Compound & Symmetry & Case & Method & Remark & Result & experimental value \\
\hline
AlPd3 & Cmmm & in the unit cell of Ni3Al & PBEsol & doubtful & average band velocity magnitude at EF 5.140 10⁵ m/s & - \\
BiCl6K & R-3m & - & HSEsol & - & calculated minimum vertical band gap 1.843 eV & - \\
Al3FeGa3Zn2 & P-62m & - & PBEsol+SOC & - & density of electronic states g(E) within roughly 0.2 eV on either side of the Fermi level 0.457 states/eV per atom & - \\
Al4Cu2Rh & Cmmm & - & AM05 & - & density of electronic states g(E) within roughly 0.2 eV on either side of the Fermi level 0.251 states/eV per atom & - \\
Fe3Ge & Pm-3m & under uniaxial strain of -2% in the [001] direction & PBEsol & - & calculated electronic band gap 0.00 eV & - \\
Ag2In2MgSr & P-3m1 & - & r2SCAN & - & density of electronic states g(E) within roughly 0.2 eV on either side of the Fermi level 0.395 states/eV per atom & - \\
AgNb6Ni & Pm-3 & - & SevenNet-l3i5 (machine-learned potential) & - & volume 17.4 A^3/atom & - \\
Al3Ni & Pmmm & +0.8% isotropic strain within the (001) plane & r2SCAN & - & volume 13.8 A^3/atom & - \\
ScTe & P6_3/mmc & +1% isotropic strain within the (0001) plane & PBEsol & - & density of electronic states g(E) within roughly 0.2 eV on either side of the Fermi level 0.551 states/eV per atom; E_strained − E_unstrained 1.164 meV per atom; average in-plane stress (tensile positive) 0.787 GPa & - \\
Ge2H6O2Te & Cmcm & - & HSE06+D3 & - & volume 14.9 A^3/atom & - \\
rhombohedral CuLaO3 & - & -3% [0001] uniaxial strain, lateral dimensions fixed & PBEsol & - & density of electronic states g(E) within roughly 0.2 eV on either side of the Fermi level 0.262 states/eV per atom; E_strained − E_unstrained 10.22 meV per atom; uniaxial stress (tension positive) -9.486 GPa & - \\
C5H4Br2OS2 & C2/c & at 1 GPa & HSE06+D3(BJ) & - & volume 13.8 A^3/atom & C5H4Br2OS2 (C2/c) at ambient pressure: volume = 15.00 Å³/atom (100 K, diffraction) \\
As6O12W & R-3 & - & HSE06 & - & calculated minimum vertical band gap 3.806 eV & - \\
VNi2Ga & P4/mmm & - & r2SCAN & - & density of electronic states g(E) within roughly 0.2 eV on either side of the Fermi level 0.912 states/eV per atom; average band velocity magnitude at EF 3.208 10⁵ m/s; polycrystalline shear modulus in the Voigt-Reuss-Hill approximation 73.13 GPa; modulus of elasticity (Hill average) 195.3 GPa; second-order elastic constant C11 273.9 GPa; second-order elastic constant C12 137.8 GPa & - \\
InF3 & R-3c & +1.5% biaxial strain in the (0001) plane, other dimensions held & PBE0@PBE & - & calculated minimum vertical band gap 7.054 eV & unstrained InF3 (R-3c): band gap = 8.2 eV \\
Al2BN4Sc & R3m & - & CAM-B3LYP & - & calculated electronic band gap 7.40 eV & - \\
normal spinel Al2MgO4 & - & +1.5% [111] uniaxial strain, lateral dimensions fixed & HSE06 & - & mean NN distance 1.927 angstrom; minimum first-shell distance around Al 1.919 angstrom; longest Al–X distance (X = first-shell neighbor) 1.928 angstrom & - \\
Fe4Ga5Rh & P4/mmm & - & PBEsol & - & mass per unit volume 9.360 g/cm^3; mean NN distance 2.483 angstrom; unit-cell parameter a 2.888 angstrom; c-axis lattice parameter 14.35 angstrom; mean Rh-site bond distance (CN = 14) 2.725 angstrom & - \\
WCr10 & C2/m & - & r2SCAN & - & density of electronic states g(E) within roughly 0.4 eV on either side of the Fermi level 0.661 states/eV per atom & - \\
Fe3Ni2Pd3Pt2 & Pm & shear strain of +5.4% between the [100] and [010] directions & r2SCAN-L & - & net magnetic moment μ 1.19 μ_B/atom & - \\
NiAs-type MgTe & P63/mmc & +0.5% uniaxial strain along [1-100] & HSE06 & - & calculated minimum vertical band gap 2.708 eV; hole effective mass (harmonic mean over directions) 0.308 m_0; E_strained − E_unstrained 0.140 meV per atom; uniaxial stress (tension positive) 0.317 GPa & unstrained MgTe (F-43m): band gap = 3.5 eV (quoted in the Experimental column of Table 1) \\
ordered Mg1.5Cd0.5Hf2Ni3 & Pm & - & PBEsol & doubtful: the average over energy may be far from the value at the Fermi level itself, and can even change the other way & density of electronic states g(E) within roughly 0.4 eV on either side of the Fermi level 0.686 states/eV per atom & - \\
K9NTe3 & Pm-3m & - & PBEsol & - & volume 35.9 A^3/atom & - \\
BiNaO6Ti2 & C2/c & - & HISS & - & volume 15.7 A^3/atom & - \\
MnGe4S5 & I4 & on the lattice of MnGe4Se5 & PBEsol & - & mean NN distance 2.465 angstrom; mean S-site bond distance (CN = 6) 2.776 angstrom & - \\
CuIrRuZn & F-43m & - & r2SCAN & doubtful: the average over energy may be far from the value at the Fermi level itself, and can even change the other way & density of electronic states g(E) within roughly 0.2 eV on either side of the Fermi level 0.884 states/eV per atom & - \\
ordered MgTe0.2Se0.8 & Immm & +1% isotropic strain within the (100) plane & r2SCAN & - & hole effective mass (harmonic mean over directions) 0.444 m_0; E_strained − E_unstrained 1.779 meV per atom; average in-plane stress (tensile positive) 1.330 GPa & - \\
AlLaO3 & P2_1/m & - & HSE06 & - & formation energy from the elements -3.37 eV atom⁻¹ & AlLaO3 (perovskite, R-3c): formation enthalpy = -3.7345 eV/atom (298 K) \\
GeO8Si2Zr & I-42m & - & revTPSS & - & electron effective mass 0.35 m_0 & - \\
Cu3In2Bi & Amm2 & - & LAK & - & density of electronic states g(E) within roughly 0.2 eV on either side of the Fermi level 0.331 states/eV per atom & - \\
B2GaGeHf4 & P-6m2 & - & PET-MAD-S 1.6 (machine-learned potential) & - & bulk modulus K 118 GPa & - \\
LaMnSn2Ti & I-4m2 & - & mBEEF & doubtful & net magnetic moment μ 0.38 μ_B/atom & - \\